r²SCAN run on HfTiO₄ [No. 12], (001) surface plane, thickness t = 6.5 Å finished: calculated band gap = 3.75 eV [experimental value: HfTiO4 (orthorhombic, Pbcn): optical gap = 3.42 eV (film, annealed, indirect allowed transition, XPS Hf:Ti 0.38:0.62, optical absorption)]
r²SCAN run on TiSnSi₂O₈ [No. 156] finished: calculated band gap = 4.12 eV
HSE06 run on cubic BaTiO3 [Pm-3m] finished: calculated band gap = 3.13 eV [experimental value: band gap = 3.41 eV (thermal gap from high-temperature equilibrium conductivity (above 600 C), conductivity minimum vs PO2)]
PBE+rVV10L run on ScTaGa2As2 [F222], (110) surface, 8.8 Å film finished: calculated band gap = 0.00 eV
MS2 run on CsI3 [Pnma], (001) surface, 10.5 Å film finished: calculated band gap = 2.30 eV [experimental value: bulk CsI3 (Pnma): band gap = 1.79 eV (single crystal)]
PW91+SOC run on rhombohedral Sb [R-3m], (0001) surface, 7.4 Å film finished: calculated band gap = 0.00 eV [experimental value: bulk Sb (amorphous): band gap = 0.1 eV]
AM05 run on Cd2SnO4, (010) film, about 10 Å thick finished: calculated band gap = 0.68 eV
HSE06@PBE run on ZrO2 [P42/nmc], (100) surface, 9.0 Å film finished: calculated band gap = 4.89 eV [experimental value: bulk ZrO2 (tetragonal, P42/nmc): band gap = 5.8 eV]